First-principles data

hexagonal close-packed Mg
functional: DFT-PBE
electronic density of states near the Fermi level (within about 0.2 eV): 0.377 states/eV per atom
mean Fermi velocity ⟨v_F⟩: 9.953 10⁵ m/s
isotropically averaged Drude plasma energy: 7.813 eV
Drude ħω_p (ab-plane component): 7.577 eV
intraband plasma energy for polarisation parallel to the c axis: 8.265 eV
bulk resistivity × MFP, directional mean: 9.454 10⁻¹⁶ Ω m²

Cu3Au-type Pt3In
functional: DFT (LDA)
electronic density of states near the Fermi level (within about 0.2 eV): 0.719 states/eV per atom
mean Fermi velocity ⟨v_F⟩: 4.069 10⁵ m/s

hcp K (space group No. 194)
functional: WC
electronic density of states near the Fermi level (within about 0.2 eV): 0.735 states/eV per atom
mean Fermi velocity ⟨v_F⟩: 7.935 10⁵ m/s

tetragonal TiH2, 5 GPa
functional: DFT-r2SCAN
electronic density of states near the Fermi level (within about 0.2 eV): 0.301 states/eV per atom
mean Fermi velocity ⟨v_F⟩: 2.998 10⁵ m/s
isotropically averaged Drude plasma energy: 3.350 eV
Drude ħω_p (ab-plane component): 3.284 eV
intraband plasma energy for polarisation parallel to the c axis: 3.477 eV
bulk resistivity × MFP, directional mean: 15.85 10⁻¹⁶ Ω m²

antiperovskite Ti3InC (space group Pm-3m)
functional: vdW-DF2
electronic density of states near the Fermi level (within about 0.2 eV): 0.803 states/eV per atom

Heusler HfPd2Al (space group Fm-3m)
functional: DFT (LDA)
electronic density of states near the Fermi level (within about 0.2 eV): 0.582 states/eV per atom
mean Fermi velocity ⟨v_F⟩: 4.646 10⁵ m/s

tungsten tantalum carbide (WTaC2) (space group No. 156)
functional: DFT (LDA)
electronic density of states near the Fermi level (within about 0.2 eV): 0.611 states/eV per atom
mean Fermi velocity ⟨v_F⟩: 3.707 10⁵ m/s

lanthanum molybdenum boride (LaMo2B2) (space group No. 139)
functional: DFT-PBEsol
electronic density of states near the Fermi level (within about 0.2 eV): 0.283 states/eV per atom
isotropically averaged Drude plasma energy: 4.111 eV
Drude ħω_p (ab-plane component): 4.868 eV
intraband plasma energy for polarisation parallel to the c axis: 1.820 eV
bulk resistivity × MFP, directional mean: 19.60 10⁻¹⁶ Ω m²
in-plane ρλ product: 14.71 10⁻¹⁶ Ω m²

IrCu (space group P-6m2)
functional: DFT (LDA)
electronic density of states near the Fermi level (within about 0.2 eV): 1.188 states/eV per atom
mean Fermi velocity ⟨v_F⟩: 3.023 10⁵ m/s
isotropically averaged Drude plasma energy: 6.062 eV
Drude ħω_p (ab-plane component): 6.742 eV
intraband plasma energy for polarisation parallel to the c axis: 4.398 eV
bulk resistivity × MFP, directional mean: 6.362 10⁻¹⁶ Ω m²

intermetallic MoRu3 (space group No. 187)
functional: DFT-PBEsol
electronic density of states near the Fermi level (within about 0.2 eV): 0.940 states/eV per atom
mean Fermi velocity ⟨v_F⟩: 4.817 10⁵ m/s
isotropically averaged Drude plasma energy: 7.057 eV
Drude ħω_p (ab-plane component): 7.327 eV
intraband plasma energy for polarisation parallel to the c axis: 6.483 eV
bulk resistivity × MFP, directional mean: 5.540 10⁻¹⁶ Ω m²

MoPt2-type VPt2
functional: DFT-PBEsol
electronic density of states near the Fermi level (within about 0.2 eV): 0.680 states/eV per atom
mean Fermi velocity ⟨v_F⟩: 4.671 10⁵ m/s
shear modulus (VRH average): 133.3 GPa
Hill Young's modulus E_H: 345.1 GPa
Voigt-Reuss-Hill Poisson ratio ν_VRH: 0.295
polycrystalline longitudinal sound velocity: 5.154 km s⁻¹

L12 Ni3Ge
functional: DFT-r2SCAN
remark: doubtful
electronic density of states near the Fermi level (within about 0.2 eV): 0.490 states/eV per atom

ZrGa2Al (space group Fm-3m), on the lattice of ZrCu2Al
functional: DFT-r2SCAN
electronic density of states near the Fermi level (within about 0.2 eV): 0.797 states/eV per atom
mean Fermi velocity ⟨v_F⟩: 4.959 10⁵ m/s
isotropically averaged Drude plasma energy: 6.727 eV
bulk resistivity × MFP, directional mean: 7.012 10⁻¹⁶ Ω m²

ZrGa3 (space group I4/mmm), on the lattice of TiGa3
functional: DFT-r2SCAN
electronic density of states near the Fermi level (within about 0.2 eV): 0.240 states/eV per atom
mean Fermi velocity ⟨v_F⟩: 8.139 10⁵ m/s
isotropically averaged Drude plasma energy: 5.481 eV
Drude ħω_p (ab-plane component): 5.616 eV
intraband plasma energy for polarisation parallel to the c axis: 5.202 eV
bulk resistivity × MFP, directional mean: 14.61 10⁻¹⁶ Ω m²

intermetallic NbTaMo2 (space group No. 65)
functional: DFT (LDA)
electronic density of states near the Fermi level (within about 0.2 eV): 0.634 states/eV per atom
isotropically averaged Drude plasma energy: 7.815 eV
bulk resistivity × MFP, directional mean: 6.863 10⁻¹⁶ Ω m²

hcp Sc (space group P63/mmc), at 2 GPa
functional: DFT-PBEsol
electronic density of states near the Fermi level (within about 0.2 eV): 1.847 states/eV per atom
mean Fermi velocity ⟨v_F⟩: 2.553 10⁵ m/s
shear modulus (VRH average): 36.48 GPa
Hill Young's modulus E_H: 91.99 GPa
second-order elastic constant C11: 116.7 GPa
second-order elastic constant C12: 44.52 GPa
measured: Sc (P63/mmc) at ambient pressure: C12 39.7 GPa (295 K, measured values compiled by Hearmon); Sc (hcp, P63/mmc) at ambient pressure: C11 99.3 GPa (single crystal, 298 K); Sc (α, P63/mmc) at ambient pressure: shear modulus 29.7 GPa; Sc (α, hcp, P63/mmc) at ambient pressure: Young's modulus 75.2 GPa (300 K)